Computed values

Ga<sub>3</sub>Cu<sub>2</sub>Sc in P6/mmm by PET-OMAD-S (machine-learned potential) → G<sub>VRH</sub> 53.50 GPa, Hill-averaged Young's modulus 135.9 GPa, stiffness matrix element C11 160.4 GPa, stiffness matrix element C12 63.11 GPa, stiffness matrix element C13 55.09 GPa, stiffness matrix element C33 225.8 GPa
GaIrSi in P2/m, superlattice period 1 + 1 by PET-OMAD-S (machine-learned potential) → G<sub>VRH</sub> 78.88 GPa, Hill-averaged Young's modulus 204.9 GPa, ν<sub>VRH</sub> 0.298, isotropic aggregate V<sub>P</sub> 5.003 km s⁻¹, polycrystalline transverse sound velocity 2.681 km s⁻¹, Debye temperature (elastic) 364.5 K
CuFeNb<sub>4</sub> in P4/nbm, superlattice period 1 + 1 by SevenNet-l3i5 (machine-learned potential) → G<sub>VRH</sub> 35.26 GPa, Hill-averaged Young's modulus 99.11 GPa, ν<sub>VRH</sub> 0.405, isotropic aggregate V<sub>P</sub> 5.128 km s⁻¹, polycrystalline transverse sound velocity 2.047 km s⁻¹, Debye temperature (elastic) 273.1 K
RuFe<sub>3</sub> in P6<sub>3</sub>/mmc by SevenNet-0 (machine-learned potential) → G<sub>VRH</sub> 40.82 GPa, Hill-averaged Young's modulus 111.6 GPa, stiffness matrix element C11 205.6 GPa, stiffness matrix element C12 137.5 GPa, stiffness matrix element C13 97.17 GPa, stiffness matrix element C33 195.1 GPa
B1 PbS by PET-MAD-S 1.6 (machine-learned potential) → G<sub>VRH</sub> 27.54 GPa, Hill-averaged Young's modulus 71.11 GPa, stiffness matrix element C11 130.8 GPa, stiffness matrix element C12 19.63 GPa, stiffness matrix element C44 16.49 GPa, ν<sub>VRH</sub> 0.291 [experiment: shear modulus 33 GPa (cubic, polycrystal, 293 K, isotropic average from single-crystal data), Young's modulus 71.5 GPa (galena), C11 127 GPa (rock salt, 300 K), C12 29.8 GPa (galena, single crystal, 298 K), C44 23 GPa (300 K), Poisson's ratio 0.27 (polycrystal, PECS sintered)]
GaInP<sub>2</sub> in P3m1, superlattice period 2 + 2 by DFT (r2SCAN) → G<sub>VRH</sub> 42.00 GPa, Hill-averaged Young's modulus 106.3 GPa, ν<sub>VRH</sub> 0.265, calculated Vickers hardness (empirical relation) 6.343 GPa, isotropic aggregate V<sub>P</sub> 5.428 km s⁻¹, polycrystalline transverse sound velocity 3.069 km s⁻¹
Co<sub>2</sub>TiHfB<sub>6</sub> in Amm2, superlattice period 1 + 1 by PET-OMat-S (machine-learned potential) → G<sub>VRH</sub> 190.6 GPa, Hill-averaged Young's modulus 458.6 GPa, highest zone-center phonon frequency of the computed cell 847.2 cm⁻¹, ν<sub>VRH</sub> 0.203, isotropic aggregate V<sub>P</sub> 8.114 km s⁻¹, polycrystalline transverse sound velocity 4.954 km s⁻¹
PdIrHf<sub>2</sub>Si<sub>2</sub> in Pmc2<sub>1</sub>, superlattice period 1 + 1 by PET-OMAD-S (machine-learned potential) → G<sub>VRH</sub> 97.25 GPa, Hill-averaged Young's modulus 248.2 GPa, highest zone-center phonon frequency of the computed cell 380.1 cm⁻¹, ν<sub>VRH</sub> 0.276, isotropic aggregate V<sub>P</sub> 4.991 km s⁻¹, polycrystalline transverse sound velocity 2.775 km s⁻¹
Mn<sub>2</sub>HfAsP in Pmmn, superlattice period 2 + 2 by PET-OMat-S (machine-learned potential) → G<sub>VRH</sub> 69.71 GPa, Hill-averaged Young's modulus 184.3 GPa, ν<sub>VRH</sub> 0.322, isotropic aggregate V<sub>P</sub> 5.356 km s⁻¹, polycrystalline transverse sound velocity 2.743 km s⁻¹, Debye temperature (elastic) 378.4 K
Cd<sub>2</sub>Zn<sub>2</sub>S<sub>2</sub>SeTe in P-4, superlattice period 2 + 2 by Stillinger-Weber (force field) → G<sub>VRH</sub> 33.15 GPa, Hill-averaged Young's modulus 85.17 GPa, ν<sub>VRH</sub> 0.284, isotropic aggregate V<sub>P</sub> 4.608 km s⁻¹, polycrystalline transverse sound velocity 2.529 km s⁻¹, Debye temperature (elastic) 286.8 K
W in Im-3m by EAM (force field) → G<sub>VRH</sub> 158.5 GPa, Hill-averaged Young's modulus 405.9 GPa, stiffness matrix element C11 514.8 GPa, stiffness matrix element C12 204.8 GPa, stiffness matrix element C44 160.9 GPa, ν<sub>VRH</sub> 0.280 [experiment: shear modulus 150 GPa (approximate), Young's modulus 411 GPa (isotropic), C11 517 GPa (single crystal, 298 K), C12 204.37 GPa (cubic, single crystal, 297 K), C44 151 GPa (bcc, single crystal, 298 K), Poisson's ratio 0.29 (wire)]
Ni<sub>2</sub>ZrGe<sub>2</sub> in I4/mmm by SevenNet-l3i5 (machine-learned potential) → G<sub>VRH</sub> 33.34 GPa, Hill-averaged Young's modulus 93.21 GPa, stiffness matrix element C11 176.2 GPa, stiffness matrix element C12 132.1 GPa, stiffness matrix element C13 136.6 GPa, stiffness matrix element C33 219.5 GPa
Ni6SiGe in R-3m, 2 + 2 superlattice by MACE-MPA-0 (machine-learned potential) → G<sub>VRH</sub> 87.34 GPa, Hill-averaged Young's modulus 228.2 GPa, ν<sub>VRH</sub> 0.306, isotropic aggregate V<sub>P</sub> 6.079 km s⁻¹, polycrystalline transverse sound velocity 3.212 km s⁻¹, Debye temperature (elastic) 479.2 K
NiCuRh<sub>4</sub>W<sub>2</sub> in P4/nmm, superlattice period 2 + 2 by PET-OMat-S (machine-learned potential) → G<sub>VRH</sub> 116.0 GPa, Hill-averaged Young's modulus 303.0 GPa, ν<sub>VRH</sub> 0.306, isotropic aggregate V<sub>P</sub> 5.529 km s⁻¹, polycrystalline transverse sound velocity 2.925 km s⁻¹, Debye temperature (elastic) 405.8 K
Nb2CoIrSi2 in P-4m2, 1 + 1 superlattice by hybrid DFT (HSE06) → G<sub>VRH</sub> 109.4 GPa, Hill-averaged Young's modulus 281.8 GPa, ν<sub>VRH</sub> 0.288, isotropic aggregate V<sub>P</sub> 6.502 km s⁻¹, polycrystalline transverse sound velocity 3.548 km s⁻¹, Debye temperature (elastic) 470.4 K
SnCr<sub>10</sub>Ge in Cmmm, superlattice period 1 + 1 by PET-OMat-S (machine-learned potential) → G<sub>VRH</sub> 91.26 GPa, Hill-averaged Young's modulus 236.3 GPa, ν<sub>VRH</sub> 0.295, isotropic aggregate V<sub>P</sub> 6.290 km s⁻¹, polycrystalline transverse sound velocity 3.393 km s⁻¹, Debye temperature (elastic) 487.0 K